Formula & Space group & Case & lab value & Method & Remark & Result \\
\hline
RhCo2 & P-3m1 & - & - & r2SCAN & - & electronic DOS in a window of about ±0.2 eV centered on the Fermi energy 0.968 states/eV per atom; DOS spin polarization near E$_{F}$ -22.29 %; largest local magnetic moment (spin contribution) 2.013 Bohr magnetons \\
strontium hafnium tin oxide Sr$_{2}$HfSnO$_{6}$ & I4/m, #87 & - & - & r2SCAN & - & computed band-gap energy 4.95 eV \\
In2ICl & - & sheet & - & PET-OMat-S (machine-learned potential) & doubtful: the cell and its end members may not have kept one structure & mixing energy relative to isostructural InI and InCl sheets 28.03 meV/atom \\
ScAlN2 & R3m & - & - & PET-OMat-S (machine-learned potential) & - & volume per atom 12.7 A^3/atom \\
CuSnO2 & P4mm & - & - & PBE+D3(BJ) & - & electronic DOS in a window of about ±0.2 eV centered on the Fermi energy 0.436 states/eV per atom; average band velocity magnitude at E$_{F}$ 3.378 10⁵ m/s \\
hexagonal lanthanum sesquioxide & - & neutral O vacancy (V$_{\mathrm{O}}$) (4-fold site), supercell size: 30 atoms & undoped La2O3 (P-3m1): band gap = 5.4 eV (single crystal, optical absorption edge) & PBEsol & - & computed largest gap near E$_{F}$ 3.081 eV; computed gap between the highest occupied and lowest unoccupied levels 0.454 eV \\
yttrium aluminum germanide YAl$_{2}$Ge$_{2}$ & P$\bar{3}$m1, #164 & As dopant on a Ge site (As$_{\mathrm{Ge}}$), 1 in every 12 substituted & - & LDA & - & electronic DOS in a window of about ±0.4 eV centered on the Fermi energy 0.312 states/eV per atom \\
AuSbTe2 & R3m & - & - & RPBE & doubtful: it includes the strain energy of another functional's geometry & E$_{f}$ -0.03 eV per atom \\
indium aluminum phosphide InAl$_{2}$P$_{3}$ & P3m1, #156 & (11$\bar{2}$0) surface, film thickness 4.0 Å & - & PBE & - & surface energy γ 0.59 J/m2 \\
TaNbN & P1 & - & - & PBE & - & electronic DOS in a window of about ±0.4 eV centered on the Fermi energy 0.389 states/eV per atom \\
O5 Sb1 Ta1 & Pm, #6 & neutral H interstitial defect (H$_{\mathrm{i}}$), vs. pure elements, 28 atoms/cell & - & revPBE & doubtful: it includes the strain energy of another functional's geometry & formation enthalpy 2.32 eV \\
GeSnSTe & Amm2 & sheet, 2 layers & - & rev-vdW-DF2 & - & ⟨d$_{NN}$⟩ 2.658 Å; height difference Δz between the highest and lowest atoms 8.912 Å; average spacing between adjacent layers 5.950 Å \\